Calculations on C36H30S6 (P-1) with rVV10 yield a formation energy of -0.04 eV/atom. With BEEF-vdW, we obtain for ordered Pt2AgIn0.5Ga0.5 (P4/mmm) a formation energy of -0.30 eV/atom. With SevenNet-l3i5 (machine-learned potential), we obtain for Ta3CP (Cmcm) (remark: without LO-TO splitting) a highest zone-center phonon frequency of 654 cm-1. With r²SCAN, we obtain for PbMnWO6 (P312) (udud magnetic order) a largest spin moment on one atom of 2.813 μB and an energy relative to the parallel start of -0.929 meV per Mn atom. Calculations on alpha-CO (P213) with HSE06+D3 yield a computed smallest direct gap of 8.044 eV and a median energy of the optical transitions of 12.61 eV. With HSE, we obtain for HgTe (mercury telluride) (P3221) (ε_[0001] = -3.6%, uniaxial) a computed band gap of 1.29 eV. Experiment gives unstrained HgTe (F-43m) a band gap of 0 eV (a semimetal, at an unstated temperature). Calculations on WPt5 (P-62m) with GGA-PBEsol yield a formation energy of -0.19 eV/atom. With HSE, we obtain for Ba2SnO4 (barium orthostannate) (Fddd) a computed smallest direct gap of 4.244 eV, a hole mass (harmonic mean over directions) of 1.582 m_e and a median energy of the optical transitions of 10.28 eV. Calculations on SnTe2 (R-3m) with vdW-DF-cx yield a density of states within about 0.2 eV of the Fermi level of 0.739 states/eV per atom, a mean Fermi velocity of 5.358 10⁵ m/s, a shear modulus (Hill average) of 9.09 GPa, a Young's modulus (Hill average) of 25.59 GPa, an elastic constant C11 of 61.32 GPa and an elastic constant C12 of 39.44 GPa. With DFT-LDA, we obtain for SrAl2As2 (R-3m) a formation energy of -0.75 eV/atom. With SCAN, we obtain for ordered Ga0.625Al0.375Te0.125Se0.875 (P3m1) (remark: doubtful: it includes the strain energy of another functional's geometry) a formation energy of -0.66 eV/atom. With PET-OMat-S (machine-learned potential), we obtain for Zr2PtNi (Amm2) a lowest optical phonon at the zone centre (negative if imaginary) of 115.2 cm⁻¹. Calculations on In4GaPSb4 (Imm2) with SevenNet-0 (machine-learned potential) yield a formation energy of -0.12 eV/atom. Calculations on In2N (P63mc) (at the lattice parameters of Sc2N) with OFR2 yield a computed band gap of 0.00 eV. With DFT-LDA, we obtain for Cu5In2 (Cccm) a density of states within about 0.4 eV of the Fermi level of 0.316 states/eV per atom. Calculations on ordered TiSSe0.5Te0.5 (Cm) with r²SCAN+rVV10 yield a density of states within about 0.2 eV of the Fermi level of 0.282 states/eV per atom. With r²SCAN, we obtain for TaNb2Si2 (P4/mbm) (-0.8% biaxial strain in the (110) plane) a strain normal to the (110) plane of 0.547 %. Calculations on Fe2Al3Si (Fd-3m) with BEEF-vdW yield a volume of 12.9 Å³/atom. With rev-vdW-DF2, we obtain for Y2CI2 (P-3m1) an elastic constant C33 of 45.45 GPa, an elastic constant C44 of 9.47 GPa and a Poisson's ratio (Hill average) of 0.252. Calculations on ordered SnS0.2Se0.8 (C2/m) with SevenNet-0 (machine-learned potential) yield a shear modulus (Hill average) of 19.20 GPa, a Young's modulus (Hill average) of 50.95 GPa, a Poisson's ratio (Hill average) of 0.327, a longitudinal speed of sound in a polycrystal of 3.604 km/s, a transverse speed of sound in a polycrystal of 1.829 km/s and an elastic Debye temperature of 202.9 K. With GGA-PBEsol, we obtain for Nb2C (diniobium carbide) (P-3m1) a volume of 13.8 Å³/atom. With BEEF-vdW, we obtain for FrKCuAuTe2 (P3m1) a formation energy of -0.62 eV/atom. With N12, we obtain for Ba2Ca2Hg4BiSb3 (Cm) (remark: doubtful: it includes the strain energy of another functional's geometry) a formation energy of -0.54 eV/atom. Calculations on MoW6Al (P4/mmm) with PBEsol+DMFT yield a largest lasting moment of a d shell in the paramagnet of 0.000 μB, a largest instantaneous moment of a d shell of 1.711 μB and a mass enhancement of the quasiparticles of 1.007. With r²SCAN+rVV10+SOC, we obtain for CoPtNi2Si4 (I4mm) ((001) plane strained biaxially by +2.4%) a density of states within about 0.2 eV of the Fermi level of 0.305 states/eV per atom, an energy relative to the unstrained cell of 12.52 meV/atom and a mean in-plane stress, positive in tension of 6.636 GPa. Calculations on NbSnSe4 (C2/m) with r²SCAN+D3(BJ) yield a mean distance from the Se site to its 3 nearest neighbours of 2.672 Å. With GGA-PBEsol, we obtain for ordered PtSSe0.5Te0.5 (P21/m) a reflectance at 589 nm of 54.35 %, a refractive index at 589 nm of 3.779, an extinction coefficient at 589 nm of 3.205, a refractive index at 193 nm of 1.871 and an extinction coefficient at 193 nm of 1.760. With GGA-PBEsol, we obtain for Zr2MoGe2 (P4/mbm) (remark: without LO-TO splitting) a highest zone-center phonon frequency of 299 cm-1. With MACE-MPA-0 (machine-learned potential), we obtain for LiH3N3C3O3Cl (R3m) an elastic constant C11 of 64.26 GPa, an elastic constant C12 of 49.47 GPa, an elastic constant C13 of 2.04 GPa, an elastic constant C33 of 15.39 GPa and an elastic constant C44 of -1.17 GPa. Calculations on TiVN2 (R-3m) (+1.2% uniaxial strain along [11-20]) with WC yield a density of states within about 0.2 eV of the Fermi level of 0.549 states/eV per atom and a mean Fermi velocity of 4.614 10⁵ m/s. Calculations on AlIn2N3 (Cmc21) with PET-OMAD-S (machine-learned potential) yield a formation energy of -0.50 eV/atom. Calculations on LaY3Co2In2 (Cm) ((001) plane strained biaxially by -1%) with GGA-PBEsol yield a volume of 23.3 Å³/atom.